AlGa2Ge in P4/mmm by WC → mean density of states in a window of roughly ±0.2 eV centred on E_F 0.386 states/eV per atom
t-hafnium oxide, under biaxial strain of -1.5% in the (110) plane by PET-OMAD-S (machine-learned potential) → atomic volume 10.6 Å³/atom; vs experimental value: unstrained HfO2 (P21/c): volume 11.53 Å³/atom (diffraction)
Ca₂Cu₄Te₃Se in Cm, no. 8, at 1.5 GPa by rev-vdW-DF2 → calculated direct band gap 0.413 eV
NaLiCa₂SbP in Pm, no. 6 by HSEsol → atomic volume 27.2 Å³/atom
KAg₃ZrSe₄ in P4̄3m, no. 215 by HSE → calculated direct band gap 2.832 eV
palladium trifluoride in R3̄c, no. 167 by r²SCAN+SOC → mean density of states in a window of roughly ±0.2 eV centred on E_F 0.561 states/eV per atom
Ca₂AlAsO₆ in Fm3̄m, no. 225 by r²SCAN (remark: doubtful) → harmonic mean of the directional hole effective masses 0.951 m0
InSnSb in P3m1, no. 156, under uniaxial strain of -1.5% in the [0001] direction by OFR2 → calculated E_g 0.00 eV
CsInBr3 in Imm2 by GGA-PBEsol (remark: doubtful) → harmonic mean of the directional hole effective masses 1.561 m0
Ga₃AlNSb₂As in Pm, no. 6 by HSE → calculated E_g 0.00 eV
VCu2 in Immm by MACE-MPA-0 (machine-learned potential) → atomic volume 12.5 Å³/atom
MgCd₂Zn₃S₆ in Pmm2, no. 25 by DD-RSH-CAM → calculated E_g 3.50 eV
In₂B₃P₂Sb₃ in Imm2, no. 44 by SCAN+rVV10 → atomic volume 21.6 Å³/atom
Nb₄SnC₂P in P6̄m2, no. 187, constrained to the Nb₄GaC₂P lattice by optB88-vdW → mean density of states in a window of roughly ±0.2 eV centred on E_F 0.420 states/eV per atom
Ag₂In in Cmcm, no. 63, under biaxial strain of +1.5% in the (001) plane by r²SCAN → maximum first-shell In–neighbour separation r_max 3.169 Å
Li₃SbTe₄ in I4̄2m, no. 121 by LDA → calculated E_g 0.72 eV
TiPt₂Se₃Te₃ in P3m1, no. 156 by rev-vdW-DF2 → ΔE_f -0.51 eV per atom
CsKH₂I₄ in I422, no. 97 by GGA-PBEsol → atomic volume 37.6 Å³/atom
In₃B₂NAs₄ in R3m, no. 160 by MACE-MPA-0 (machine-learned potential) → lowest ω_opt(Γ) (< 0 if imaginary) 30.35 cm⁻¹
Au₈OF₆ in R3̄, no. 148 by GGA-PBEsol → atomic volume 15.2 Å³/atom
Ti₃InN₂ in P6₃/mmc, no. 194 by r²SCAN+D3(BJ) → atomic volume 12.5 Å³/atom
Zn₂SnSiAs₄ in I4̄2m, no. 121 by r²SCAN (remark: without LO-TO splitting) → highest phonon wavenumber at q = 0 (without LO–TO splitting) 407 cm⁻¹
CsRbOsO₄ in I4̄, no. 82 by HSE → bulk modulus B_0 14 GPa
Al₈P₅Sb₃ in Pm, no. 6, +2.25% equibiaxial strain in (010), other strain components zero by MACE-MPA-0+D3(BJ) (machine-learned potential) → ΔE vs. the undeformed cell 13.50 meV per atom, average in-plane stress (tensile positive) 3.966 GPa